Computed values

Calculations on NiIrZnGa (space group R-3m) with r2SCAN yield a volume of 12.8 Å³/atom.

With r2SCAN+rVV10, we obtain for Tl3AgICl3 (space group R3m) a volume of 29.1 Å³/atom.

Calculations on indium(I) chloride (space group P4/nmm, No. 129) with r2SCAN+rVV10 yield a volume of 28.4 Å³/atom. As measured, InCl (P213) has a volume of 29.56 Å³/atom (diffraction).

Calculations on CaAlSi (space group C2/m) with PBEsol yield a volume of 23.0 Å³/atom.